Computed values

Within HSE06 hybrid DFT, V2O5 in P-1 (at 6 GPa) is found to have a calculated band gap of 3.15 eV. In experiments on V2O5 (layered bulk V2O5, Pmmn) at ambient pressure, the optical gap is 2.35 eV (optical measurement from earlier literature). NbV₃C₄ in Pm3̄m was studied in DFT-LDA, where its density of states within about 0.2 eV of the Fermi level equals 0.528 states/eV per atom. niobium monocarbide in Amm2 was studied in HSE06 hybrid DFT, where its calculated band gap equals 0.00 eV. As measured, NbC (Fm-3m) has a band gap of 0 eV (a metal, no gap). BaIn₂Ga₂ in I4/mmm ((110)-plane biaxial strain: +1.2%) was studied in PET-MAD-S 1.6 (machine-learned potential), where its energy relative to the unstrained cell equals 2.080 meV/atom and its mean in-plane stress, positive in tension equals 1.032 GPa. Within HISS, Sc₄Se₃STe₂ in C2 (lattice parameters set to Y₄Se₃STe₂ values) is found to have a calculated band gap of 2.58 eV. Within DFT (PBEsol), VCu₇ in Fm3̄m is found to have a bulk modulus of 159 GPa. Within MACE-MPA-0 (machine-learned potential), TaW₄Mo in Cmm2 is found to have a volume of 16.3 Å³ per atom. Within DFT (PBEsol), Ta₂HfMoP₄ in P3m1 (remark: without LO-TO splitting) is found to have a top optical phonon of 415 cm⁻¹. CuHg₂AlS₄ in I4̄2m was studied in r2SCAN meta-GGA, where its hole mass (harmonic mean over directions) equals 3.489 m_e. Within BEEF-vdW, La₆As₃P in Cm (uniaxial strain ε = +0.5% along [100]) is found to have a density of states within about 0.2 eV of the Fermi level of 0.878 states/eV per atom, an energy relative to the unstrained cell of 0.111 meV/atom and a uniaxial stress, positive in tension of 0.226 GPa. Within MACE-MPA-0 (machine-learned potential), BaAu₂O₂ in I4₁/amd is found to have a volume of 19.3 Å³ per atom. Within DFT (PBEsol), Y₃RhIn₂Al₃ in P6̄2m (remark: without LO-TO splitting) is found to have a top optical phonon of 328 cm⁻¹. Within vdW-DF-cx+U, copper(II) sulfate in I4̄ is found to have a volume of 12.6 Å³ per atom. Experiment gives CuSO4 (Pnma) a volume of 11.27 Å³/atom (100 K, diffraction). Within r2SCAN+D3(BJ), Al₆P₂AsSb₃ in P3m1 ((112̄0)-plane biaxial strain: -3%) is found to have an energy relative to the unstrained cell of 20.06 meV/atom and a mean in-plane stress, positive in tension of -4.285 GPa. SnGeO₃ in R3 was studied in rVV10, where its volume equals 15.5 Å³ per atom. Within LDA (VWN), CsKNaAu₃Bi₂ in R3m is found to have a hole mass (harmonic mean over directions) of 0.248 m_e. aluminum diboride in P6/mmm (uniaxial strain ε = +0.5% along [0001]) was studied in DFT (PBEsol), where its volume equals 8.5 Å³ per atom. Within evGW0@r2SCAN, SeICl in P1 is found to have a calculated band gap of 2.51 eV. In₄AlSb₅ in I4̄m2 was studied in GAM, where its volume equals 36.9 Å³ per atom. Within DFT-LDA, CdAlSbSe in R3m is found to have a mean electron mass of 0.07 electron masses. Within PET-MAD-S 1.6 (machine-learned potential), MgHg₂Zn₃S₆ in P3m1 (P = 2 GPa) is found to have a lowest optical phonon at the zone centre (negative if imaginary) of 18.89 cm⁻¹. Within r2SCAN meta-GGA, K5AuIBr3 in Cm is found to have a density of 3.318 g/cm³, a mean distance to the nearest neighbour of 3.313 Å, a lattice constant a of 15.82 Å, a lattice constant b of 4.744 Å, a lattice constant c of 11.64 Å and a β of the conventional cell of 119.5 °. CsIrSe₂ in P3̄m1 was studied in r2SCAN+D3(BJ)-ATM, where its hole mass (harmonic mean over directions) equals 0.869 m_e. CdAl4P4Se in R3m was studied in r2SCAN meta-GGA, where its volume equals 21.8 Å³ per atom. LiRh2Ge in Immm was studied in HSE06 hybrid DFT, where its density of states within about 0.4 eV of the Fermi level equals 0.200 states/eV per atom. Hf₃ZrN₄ in P4/mmm was studied in SCAN, where its volume equals 11.5 Å³ per atom. Within DFT (PBEsol), Rb₃AlH₆ in Fm3̄m is found to have a calculated smallest direct gap of 2.958 eV. Within GFN1-xTB (tight binding), zinc blende SiGe in F4̄3m is found to have a volume of 23.1 Å³ per atom. HfZrSnSe6 in P312 was studied in rVV10, where its energy of formation equals -0.91 eV per atom. Cs2KRbPt2C4 in Cm (-2% biaxial strain in the (010) plane) was studied in DFT (PBEsol) (remark: without LO-TO splitting), where its top optical phonon equals 1881 cm⁻¹. Within DFT (PBEsol), La3YB4S12 in Pm is found to have a mean electron mass of 1.63 electron masses. Within HSE06 hybrid DFT, Ag₂GaBO₄ in I4̄ ((001)-plane biaxial strain: -0.75%) is found to have a lowest optical phonon at the zone centre (negative if imaginary) of 74.18 cm⁻¹.